Calculated properties

Compound; Space group; System; Method; Remark; Result; measured
cubic SrTiO3; Pm-3m; neutral Sr vacancy, 40-atom cell, from the pure elements; SevenNet-l3i5 (machine-learned potential); -; E_form 8.15 eV; -
YCo4B; P6/mmm; calcium dopant on an yttrium site (20-fold site), 1 out of 6; PET-OMat-S (machine-learned potential); -; substitution energy 1.18 eV; -
LiBeAs(100); P4/nmm; film thickness 9.4 Å; HSE06@PBE; -; electron affinity (EA) 2.85 eV; -
SnGeSe2; Pmc2_1; nanosheet, number of layers: 1; HSE06@PBE; -; calculated lowest direct band-gap energy E_dir 1.667 eV; -
Pb2SSe; R-3m; (11-20) surface, 4.3 Å film; PBEsol; doubtful: it includes the strain energy of another functional's geometry; E_surf 0.26 J/m²; -
MoGe2 (molybdenum digermanide); Pnma; (100) slab, film thickness 9.5 Å; PBEsol; -; vacuum work function 4.84 eV; -
D022 titanium trialuminide(100); I4/mmm; film thickness 9.5 Å; PBEsol; -; "⟨dNN⟩ 2.702 Å; z_max − z_min of the slab's atomic positions 7.743 Å; shortest nearest-neighbor distance 2.682 Å"; -
Ta2NbCN2(010); Amm2; film thickness 9.2 Å; PBEsol; -; E_surf 3.59 J/m²; -
ScLaBiFeO6; R3; -; r²SCAN+rVV10; not the ground state; max. atomic spin moment ms 3.842 μB; -
TlSbO2; P4mm; zinc dopant on a thallium site, -2.25% biaxial strain in the (001) plane (indexed on the ordered cell), 25% Zn doping; LDA; doubtful: the moment doesn't fit the electron count, so bands are partly filled on this k-mesh; "M_tot per cell 0.567 μB; max. atomic spin moment ms 0.033 μB"; -
Ge2SiC; P3m1; aluminum dopant on a silicon site, 1 out of 9; GFN1-xTB (tight binding); -; density of states within about 0.4 eV of the Fermi energy 0.171 states/eV per atom; -
Ga2Ge2O7; C2/c; (001) surface, 13.9 Å film; LDA; -; electron affinity (EA) 5.09 eV; -
InI (indium monoiodide); Cmcm; (001) slab, film thickness 11.7 Å; LDA; doubtful: it includes the strain energy of another functional's geometry; E_surf 0.24 J/m²; -
Cd2SeTe; P3m1; -; HSE06@PBE; -; calculated bandgap 0.83 eV; -
Na2SeO3 (disodium selenite); P321; -; r2SCAN; doubtful: it includes the strain energy of another functional's geometry; E_f -1.58 eV/atom; Na2SeO3 (P21/c): formation enthalpy -958.6 kJ/mol (298 K)
PtSn4; Ccce; (001) surface, 6.4 Å film; r2SCAN; -; vacuum work function 4.24 eV; PtSn4 (orthorhombic PtSn4, Ccce): work function 4.7 eV (film, (010) face, photoemission secondary electron cut-off)